{"formula": "Ba2InSe5Y", "sg": "#36", "case": "-1% equibiaxial strain in (001)", "experimental value": "unstrained Ba2InSe5Y (Cmc21): band gap = 2.31 eV (powder, diffuse reflectance)", "xc": "HSE06@PBE", "calculated band-gap energy [eV]": 2.1}
{"formula": "molybdenum disulfide", "case": "freestanding sheet, under an in-plane biaxial strain of +2.4%", "xc": "WC+SOC", "directionally averaged hole effective mass (harmonic mean) [m_e]": 1.751}
{"formula": "Ge3Si3N8", "sg": "Pm", "case": "+1.5% uniaxial strain along [100], other dimensions held", "xc": "PBEsol", "uniaxial tensile stress (negative in compression) [GPa]": 5.089}
{"formula": "Al3As2B3N4", "sg": "#38", "xc": "PET-OMat-S (machine-learned potential)", "remark": "doubtful: it includes the strain energy of another functional's geometry", "E_form [eV/atom]": -0.4}
{"formula": "B2 AuMg", "sg": "#221", "experimental value": "a = 3.259 Å (CsCl type)", "xc": "r2SCAN", "density [g cm⁻³]": 10.54, "average nearest-neighbor distance [Å]": 2.829, "unit-cell edge length a [Å]": 3.267, "avg. NN distance at the Au site (8 neighbors) [Å]": 2.829}
{"formula": "layered perovskite strontium orthotitanate", "xc": "GLLB-SC", "remark": "doubtful", "electron band mass [m_e]": 0.79}
{"formula": "CoFeNiPd", "sg": "#47", "experimental value": "Fe0.25Co0.25Ni0.25Pd0.25 (alloy, Fm-3m): saturation moment per atom = 1.458 μB (50 K, isothermal magnetization curve)", "xc": "PBE+D2", "net spin moment [μB per atom]": 1.4}
{"formula": "rock-salt scandium nitride", "case": "P = 10 GPa", "experimental value": "ScN (cubic, Fm-3m) at ambient pressure: density = 4.21 g/cm³ (theoretical (fully dense) density); ScN (rock salt, Fm-3m) at ambient pressure: a = 4.5 Å", "xc": "r2SCAN", "unit-cell edge length a [Å]": 4.446, "density [g cm⁻³]": 4.457, "average nearest-neighbor distance [Å]": 2.223, "minimum first-shell distance around N [Å]": 2.223, "distance from N to its farthest first-shell neighbor [Å]": 2.223, "volume strain εV [%]": -4.220}
{"formula": "CFe4SnTi2", "sg": "#123", "case": "-2.4% equibiaxial strain in (100)", "xc": "PBE", "remark": "doubtful: it includes the strain energy of another functional's geometry", "energy relative to the unstrained structure [meV/atom]": 45.30}
{"formula": "anatase titanium dioxide", "xc": "Buckingham (force field)", "energy per atom referenced to the Pbca structure [meV/atom]": 41.81}
{"formula": "AlGa3P2Sb2", "sg": "#8", "xc": "WC", "remark": "doubtful: it includes the strain energy of another functional's geometry", "E_form [eV/atom]": 0.0}
{"formula": "BST50", "sg": "#38", "xc": "PBE", "electron band mass [m_e]": 0.60}
{"formula": "ordered In0.75Ga0.25", "sg": "#65", "xc": "optB86b-vdW", "average DOS within approximately ±0.2 eV of the Fermi level [states/eV per atom]": 0.448}
{"formula": "ordered Sn0.5Si0.5", "sg": "#216", "case": "-4.5% (111) biaxial strain, out-of-plane dimension fixed", "xc": "PBE", "calculated band-gap energy [eV]": 0.2}
{"formula": "Ge9SiSn2", "sg": "#8", "case": "+1.5% strain applied along the [001] axis", "xc": "GFN1-xTB (tight binding)", "energy relative to the unstrained structure [meV/atom]": 1.455, "uniaxial tensile stress (negative in compression) [GPa]": 1.225}
{"formula": "wurtzite copper(I) chloride", "sg": "#186", "experimental value": "a = 3.91, c = 6.42 Å (wurtzite, 298 K); CuCl (phase not stated): density = 4.14 g/cm³ (cubic crystals)", "xc": "PBEsol", "unit-cell edge length a [Å]": 3.732, "lattice parameter c [Å]": 6.208, "density [g cm⁻³]": 4.390, "average nearest-neighbor distance [Å]": 2.283}
{"formula": "ordered HgS0.25Se0.75", "sg": "#8", "xc": "PBEsol", "remark": "doubtful", "volume per atom [Å^3/atom]": 28}
{"formula": "wurtzite boron nitride", "case": "+1.5% strain applied along the [0001] axis", "xc": "PBE", "electron band mass [m_e]": 0.42}
{"formula": "AlGa5N6", "sg": "#156", "case": "-1% strain applied along the [11-20] axis", "xc": "PBEsol", "volume per atom [Å^3/atom]": 11}
{"formula": "Co", "sg": "Fm-3m", "case": "spins ferromagnetic", "experimental value": "Co (fcc, Fm-3m): saturation moment per atom = 1.8 μB", "xc": "r2SCAN", "net spin moment [μB per atom]": 1.8}
{"formula": "Ru3Al", "sg": "Fm-3m", "xc": "LDA", "softest optical mode frequency at q = 0 (negative if unstable) [cm-1]": 212.5}
{"formula": "Ba3O9Ti2Zr", "sg": "#25", "case": "P = 10 GPa", "xc": "HSEsol", "calculated band-gap energy [eV]": 3.6}
{"formula": "O5Pb2W", "sg": "#12", "experimental value": "highest zone-centre phonon = 923 cm⁻¹ (powder, Raman and infrared spectroscopy)", "xc": "r2SCAN", "remark": "without LO-TO splitting", "highest Γ-point phonon frequency [cm-1]": 946}
{"formula": "LiNaO4Ti2", "sg": "#12", "case": "-2% equibiaxial strain in (001)", "xc": "LDA", "average DOS within approximately ±0.2 eV of the Fermi level [states/eV per atom]": 0.448}
{"formula": "Fe7Ni", "sg": "#12", "case": "[100] axis strained by +1.6%, remaining dimensions unchanged", "xc": "PBE", "average DOS within approximately ±0.2 eV of the Fermi level [states/eV per atom]": 0.856, "spin polarisation in the vicinity of the Fermi level [%]": -7.12, "maximum spin magnetic moment on a single atom [μB]": 2.552, "energy relative to the unstrained structure [meV/atom]": 2.352, "uniaxial tensile stress (negative in compression) [GPa]": 4.596}
{"formula": "AgW3", "sg": "#10", "xc": "EAM (force field)", "softest optical mode frequency at q = 0 (negative if unstable) [cm-1]": 83.77}
{"formula": "Ba2TiPbO6", "sg": "Amm2", "case": "-4.5% uniaxial strain along [100], other dimensions held", "xc": "r²SCAN+rVV10", "electron band mass [m_e]": 0.79}
{"formula": "MnCdPI", "sg": "P3m1", "xc": "PBEsol", "calculated band-gap energy [eV]": 0.0}
{"formula": "CoPbTh", "sg": "#189", "xc": "PBEsol", "volume per atom [Å^3/atom]": 21}
{"formula": "ordered GaTe0.5Se0.5", "sg": "#164", "experimental value": "GaTe0.5Se0.5 (alloy, monoclinic, C2/m): band gap = 1.8 eV (nanostructure, photoluminescence)", "xc": "r²SCAN+rVV10", "calculated band-gap energy [eV]": 0.9}
{"formula": "ordered Sc0.8Al0.2N", "sg": "#139", "case": "+2% strain applied along the [100] axis", "xc": "SevenNet-l3i5+D3(BJ) (machine-learned potential)", "volume per atom [Å^3/atom]": 11}
{"formula": "AlIn2O6Sc", "sg": "#146", "case": "-4.5% strain applied along the [0001] axis", "xc": "PBEsol", "volume per atom [Å^3/atom]": 11}